compound; space group; case; method; computed VBM–CBM gap [eV]; measured
CdCl2; R-3m; sheet, 5 layers; HSE06@PBE; 4.9; bulk CdCl2 (R-3m): band gap = 6.4 eV (single crystal, near-normal-incidence reflectance)